Computed values

We ran LDA on Ge4SeTe3 in Pm (+1.6% uniaxial strain along [100]) and found that its strain energy is 0.851 meV atom⁻¹ and its σ (uniaxial, tension positive) is 0.816 GPa.
When Sc$_8$SnP$_6$ in #148 (at 1.5 GPa) is calculated with r²SCAN, the volume is 21.3 Å3/atom.
When niccolite (NiAs) (+1.5% biaxial strain in the (10-10) plane) is calculated with LDA, the wavenumber of the lowest-lying optical phonon at the Brillouin zone centre (negative if imaginary) is 114.4 cm-1.
We ran N12 on Rh6FeCuGa8 in I4/mmm and found that its total magnetic moment per atom is 0.09 μB/atom.
We ran r²SCAN on Co$_3$CuAl$_4$ in #10 (+3.6% uniaxial strain along [001]) and found that its a-axis length is 4.078 Å, its b lattice parameter is 2.761 Å, its c is 8.718 Å, its mass density is 5.973 g/cm³, its avg. NN distance r$_{NN}$ is 2.448 Å and its shortest Co–X distance (X in the first shell) is 2.429 Å.
We ran HSE on LaNi$_2$TaO$_6$ in #146 and found that its volume is 11.8 Å3/atom.
We ran HSE on monoclinic Y2O3 in C2/m (at 10 GPa) and found that its computed E$_{gap}$ is 5.75 eV. In the lab, Y2O3 (Ia-3) at ambient pressure shows a band gap of 5.6 eV (approximate value).
When Y$_4$ZrN$_5$ in #87 is calculated with PET-OMAD-S (machine-learned potential), the volume is 13.6 Å3/atom.
We ran BEEF-vdW on HoSH in #187 (on the lattice of HoSeH) and found that its total magnetic moment per atom is 1.29 μB/atom.
When Ba$_6$Zn$_2$HgIn$_3$ in #71 (+4.5% shear strain between [010] and [100]) is calculated with r2SCAN+SOC, the near-Fermi-level density of states (DOS, window half-width ≈ 0.4 eV) is 0.745 states/eV per atom.
When ilmenite-type ZnSnO$_3$ (+0.5% uniaxial strain along [0001]) is calculated with LDA, the computed E$_{gap}$ is 1.32 eV. As measured, unstrained ZnSnO3 (R-3) has an optical gap of 3.7 eV (at an unstated temperature, by optical absorption).
When Pd3Pb in Pm-3m is calculated with WC, the formation energy from the elements is -0.31 eV/atom. Experimentally, Pd3Pb (Pm-3m) has a formation enthalpy of -118 kJ/mol, or -0.307 eV per atom (give or take 0.032, by direct synthesis calorimetry).
We ran HSE on Sn$_3$In$_2$Se$_6$ in #162 and found that its computed E$_{gap}$ is 0.00 eV.
When Ta$_7$In in #65 (at 6 GPa) is calculated with LDA, the near-Fermi-level density of states (DOS, window half-width ≈ 0.2 eV) is 0.772 states/eV per atom.
When orthorhombic-I ZrO2 in Pbca (+1.5% shear strain between [010] and [001]) is calculated with rigid-ion Morse (force field), the strain energy is 1.266 meV atom⁻¹ and the shear stress τ is 2.381 GPa.
When L12 FePd$_3$ in #221 (at 5 GPa) is calculated with LDA, the total magnetic moment per atom is 1.05 μB/atom. When FePd3 (Pm-3m) at ambient pressure is measured, the saturation moment per atom is 1.1 μB (magnetic induction).